We ran HSEsol on HfSSe in C2/m and found that its calculated minimum direct band gap is 1.313 eV.
We ran GFN1-xTB (tight binding) on rock-salt SiC in Fm-3m (+3% biaxial strain in the (001) plane, other dimensions held) and found that its strain energy is 27.09 meV/atom and its average in-plane stress (tensile positive) is 14.43 GPa.
We ran r²SCAN0 on ZnSiN₂ in P3m1, no. 156 (pressure: 6 GPa) and found that its calculated band-gap energy is 3.0 eV.
We ran DFT-LDA on an atomically thin sheet of CeTe₃ (remark: doubtful) and found that its average DOS within approximately ±0.2 eV of the Fermi level is 1.606 states/eV per atom and its electron spin polarization in an energy window around E_F is 79.56 %.
As measured, Sn (I41/amd) has a volume of 27.05 Å³/atom (diffraction). When Sn in P6₃/mmc, no. 194 is calculated with PET-MAD-S 1.6 (machine-learned potential), the V/N is 36 Å³ per atom.
We ran DFT (r2SCAN) on In2PSb in R3m (+1.5% uniaxial strain along [0001], other dimensions held) and found that its average distance from each atom to its closest neighbor is 2.648 angstrom, its d_min(P–first shell) is 2.578 angstrom and its longest P bond length in the first coordination shell is 2.660 angstrom.
When a sheet of TiZr2S6 (+1.2% uniaxial strain in its plane, at right angles to a shortest lattice vector) is calculated with DFT (PBEsol), the ionization energy is 6.2 eV.
We ran DFT (PBE) on Nb₄C₂PS in P-6m2, no. 187 ((0001)-plane biaxial strain: +1.2%) and found that its V/N is 14 Å³ per atom.
We ran MACE-MPA-0 (machine-learned potential) on Ta₃Mo₅ in Pmmm, no. 47 and found that its E_form is -0.1 eV/atom.
When TaNb₂W₃ in P2/m, no. 10 is calculated with DFT (r2SCAN), the V/N is 17 Å³ per atom.
When CsKNiF₆ in F-43m, no. 216 is calculated with MACE-MPA-0 (machine-learned potential), the bulk elastic modulus is 25 GPa.
When Cs₂ZrBrI₅ in I4mm, no. 107 is calculated with HSEsol, the calculated minimum direct band gap is 2.400 eV.
When CoCuAl₂ in P4/mmm, no. 123 is calculated with DFT (PBE), the Debye temperature derived from elastic moduli is 473.1 K.
Experimentally, Ta (Im-3m) has a volume of 18.06 Å³/atom (diffraction). We ran DFT-LDA on Ta in Im-3m and found that its V/N is 17 Å³ per atom.
When V₃Mn₃Ga₂N₂ in P-4m2, no. 115 ((110)-plane biaxial strain: -1.5%) is calculated with DFT (PBE), the lattice constant a is 3.875 angstrom, the unit-cell edge length c is 7.610 angstrom, the density is 7.050 g/cm3, the average distance from each atom to its closest neighbor is 2.066 angstrom, the d_min(Ga–first shell) is 2.653 angstrom and the longest Ga bond length in the first coordination shell is 2.780 angstrom.
We ran DFT (PBE) on V₃CrO₈ in C2/m, no. 12 (biaxially strained by +3% in the (100) plane, cell otherwise fixed) and found that its average DOS within approximately ±0.4 eV of the Fermi level is 0.483 states/eV per atom, its electron spin polarization in an energy window around E_F is 90.63 %, its highest spin moment of any atom is 2.605 μ_B and its average in-plane stress (tensile positive) is 13.19 GPa.
When RuB₂ in Pmmn, no. 59 (uniaxially strained by +2% along [001], zero transverse strain) is calculated with DFT (PBEsol), the average DOS within approximately ±0.2 eV of the Fermi level is 0.219 states/eV per atom, the strain energy is 7.865 meV/atom and the uniaxial tensile stress (negative in compression) is 13.78 GPa.
When ScVSi₂ in Pmma, no. 51 is calculated with MACE-MPA-0 (machine-learned potential) (remark: without LO-TO splitting), the highest optical phonon frequency at Γ is 353 cm^-1.
When an atomically thin sheet of MoS₂ (uniaxial strain of +3% parallel to the shortest primitive vector, no Poisson relaxation) is calculated with DFT (PBE), the average distance from each atom to its closest neighbor is 2.410 angstrom, the separation of the outermost nuclei along the surface normal is 3.096 angstrom, the d_min(Mo–first shell) is 2.410 angstrom and the longest Mo bond length in the first coordination shell is 2.431 angstrom.
When L12 Pd3Au in Pm-3m (-1% biaxial strain in the (110) plane) is calculated with EAM (force field), the V/N is 15 Å³ per atom.
We ran DFT (PBE) on AlGaNSb in Pc, no. 7 (under uniaxial strain of +1.5% in the [001] direction) and found that its average DOS within approximately ±0.4 eV of the Fermi level is 0.105 states/eV per atom, its strain energy is 1.802 meV/atom and its uniaxial tensile stress (negative in compression) is 2.157 GPa.
We ran PBE+SOC on TaAl₅C₄Si₂ in P-3m1, no. 164 and found that its average DOS within approximately ±0.4 eV of the Fermi level is 0.244 states/eV per atom.
We ran PET-MAD-S 1.6 (machine-learned potential) on HfTi₅N₆ in P-6m2, no. 187 and found that its bulk elastic modulus is 255 GPa.
When ordered K₀.₅Li₀.₅TaO₃ in R32, no. 155 (pressure: 4 GPa) is calculated with DFT (r2SCAN), the V/N is 12 Å³ per atom.
In the lab, YAlO3 (perovskite structure, Pnma) shows a longitudinal speed of sound of 8.12 km/s (polycrystal) and a transverse speed of sound of 4.57 km/s (polycrystal). When YAlO₃ in R32, no. 155 is calculated with SCAN, the elastic stiffness constant C33 is 235.4 GPa, the elastic stiffness constant C44 is 80.76 GPa, the Hill-averaged Poisson ratio is 0.307, the isotropic aggregate V_P is 7.924 km s⁻¹, the transverse sound velocity v_t of the polycrystalline aggregate is 4.181 km s⁻¹ and the Debye temperature derived from elastic moduli is 620.0 K.
When Mo2SeTe3 in P3m1 (at 1 GPa) is calculated with PBE0@PBE, the calculated band-gap energy is 1.5 eV.
When Sr₂FeTaO₆ in P4/mmm, no. 123 is calculated with hybrid DFT (HSE06), the highest spin moment of any atom is 4.252 μ_B.
When ZnGeO₃ ilmenite (under uniaxial strain of -1% in the [1-100] direction) is calculated with DFT (PBE), the calculated band-gap energy is 2.1 eV.
When GeSSe in P3m1 is calculated with PBE+D3, the bulk elastic modulus is 37 GPa.
When ZrWO4F2 in Pmmm is calculated with PET-OMAD-S (machine-learned potential), the G_VRH is 70.58 GPa and the E_Hill is 182.4 GPa.
We ran PBE+D3(BJ) on a sheet of Mg2ClBr3 and found that its conduction band minimum below the vacuum level is 2.4 eV.
We ran hybrid DFT (HSE06) on ordered PbZr₀.₅Ti₀.₅O₃ in Pmm2, no. 25 and found that its calculated minimum direct band gap is 3.705 eV.